Simulation summary

## NbWGaC (Pm)
PET-MAD-S 1.6 (machine-learned potential) results
bulk modulus K: 196 GPa

## CuNCO (Cmcm)
MS0 results
effective mass of electrons: 0.55 m₀

## C₈H₁₉AlCl₂N₂ (P2₁)
vdW-DF3-opt2 results
effective mass of electrons: 1.08 m₀

## BaCoZnAl (R3m)
vdW-DF results
volume per atom: 23.6 Å^3/atom

## Sb₂CrO₂S₃ (I4/mmm), alternating spin-up and spin-down (110) planes
r²SCAN results
remark: doubtful: it includes the strain energy of another functional's geometry
E − E(FM start): 27.88 meV per Cr atom

## FeMnNi₃ (Cmcm), under 10 GPa pressure
r²SCAN results
DOS within ~0.2 eV of EF: 0.498 states/eV per atom
spin polarization around the Fermi energy: -43.17 %
largest atomic spin magnetic moment: 3.640 Bohr magnetons

## Fe2MnPt (Fm-3m)
LDA results
DOS within ~0.2 eV of EF: 1.322 states/eV per atom
average vF: 2.230 10⁵ m/s
spin polarization around the Fermi energy: -4.24 %
largest atomic spin magnetic moment: 2.660 Bohr magnetons

## VIr₃ (Pm3̄m)
PET-OMat-S (machine-learned potential) results
formation energy from the elements: -0.49 eV/atom

## Pt₅SSe₄Te₅ (P3m1), +1% (0001) biaxial strain
HSE06+D3(BJ) results
computed band-gap energy: 0.00 eV

## CdTa₂O₆ (P4₂/mnm)
PBEsol results
bulk modulus K: 197 GPa

## FeGa₂Al₆ (P6̄2m), ferromagnetic alignment
BEEF-vdW results
DOS within ~0.4 eV of EF: 0.344 states/eV per atom
spin polarization around the Fermi energy: 3.51 %
largest atomic spin magnetic moment: 0.507 Bohr magnetons

## Hf2Ir3CuSi4 (P-4m2)
r²SCAN results
DOS within ~0.2 eV of EF: 0.513 states/eV per atom
isotropic shear modulus μ (Hill approximation): 48.21 GPa
E_VRH: 134.1 GPa
elastic stiffness coefficient c11: 235.7 GPa
elastic stiffness coefficient c12: 165.6 GPa
elastic stiffness coefficient c13: 194.3 GPa

## CdSn₂Se₃ (I4/mmm)
LDA results
R at 589 nm: 61.60 %
real part of the complex refractive index at 589 nm: 4.322
extinction coefficient at 589 nm: 4.086
real part of the complex refractive index at 193 nm: 1.278
extinction coefficient at 193 nm: 1.639

## In₂Si₂O₇ (P2₁/m)
optB88-vdW results
effective mass of electrons: 0.33 m₀

## LaRu₃Ni₂ (P6/mmm)
MACE-MPA-0 (machine-learned potential) results
bulk modulus K: 140 GPa

## Mg₂AlVO₆ (R3)
DSH results
computed band-gap energy: 4.72 eV

## TaVP₂O₁₀ (P4mm)
HSE06 results
computed band-gap energy: 2.96 eV

## Ga2SeSTe (Cc)
r²SCAN results
effective mass of electrons: 0.40 m₀

## Li₂TaBiO₆ (R3)
PBEsol results
hole effective mass mh* harmonically averaged over directions: 2.055 m₀
isotropic shear modulus μ (Hill approximation): 81.86 GPa
E_VRH: 199.6 GPa
elastic stiffness coefficient c11: 213.1 GPa
elastic stiffness coefficient c12: 51.54 GPa

## LiBi₄Nb₃O₁₄ (C2/c), [001]–[010] shear strain: +4.5%
r²SCAN results
hole effective mass mh* harmonically averaged over directions: 1.298 m₀
strain energy Es: 4.670 meV/atom
τ: 2.431 GPa

## Mn₂S₃ (R3̄c)
PBEsol+SOC results
magnetic moment: 0.00 Bohr magnetons per atom

## WMoN2 (P-6m2)
PET-OMat-S (machine-learned potential) results
isotropic shear modulus μ (Hill approximation): 130.9 GPa
E_VRH: 349.6 GPa
elastic stiffness coefficient c11: 570.7 GPa
elastic stiffness coefficient c12: 206.2 GPa
elastic stiffness coefficient c13: 262.9 GPa
elastic stiffness coefficient c33: 589.0 GPa

## K₂MgCl₂I₂ (I4/mmm), under 1.5 GPa pressure
PBEsol results
median of the optical transition energies: 7.880 eV

## Cu₅Zn₄Tl (P4/mmm)
PET-OMAD-S (machine-learned potential) results
remark: without LO-TO splitting
maximum zone-center phonon frequency (no LO-TO splitting): 200 cm⁻¹

## V₆TeSe (P3)
HSE06 results
DOS within ~0.4 eV of EF: 0.447 states/eV per atom

## TaNb₂WCo₈ (P3m1)
AM05 results
DOS within ~0.4 eV of EF: 1.514 states/eV per atom

## arsenopyrite-type RhSb₂, ε_[100] = +1.2%, uniaxial
PBEsol results
volume per atom: 21.7 Å^3/atom
experimental value: unstrained RhSb2 (P21/c): volume = 21.58 Å³/atom (diffraction)

## TiCoNi₂ (P4/mmm)
r²SCAN results
formation energy from the elements: -0.36 eV/atom

## GdCuSTe (R-3m), -1% uniaxial strain along [0001]
PBEsol+SOC results
largest atomic spin magnetic moment: 6.703 Bohr magnetons
highest atom-resolved orbital moment mL in absolute value: 0.066 Bohr magnetons

## CaRhCoP₂ (I4̄m2), under 16 GPa pressure
PBEsol results
DOS within ~0.2 eV of EF: 0.596 states/eV per atom
largest atomic spin magnetic moment: 0.000 Bohr magnetons

## Co₂Pt (C2/m), UUDD spin arrangement
r²SCAN results
largest atomic spin magnetic moment: 1.977 Bohr magnetons
relative energy vs. the run started with all spins parallel: 286.5 meV per Co atom

## W₃TiS₇Te (P3m1)
rev-vdW-DF2 results
DOS within ~0.4 eV of EF: 0.178 states/eV per atom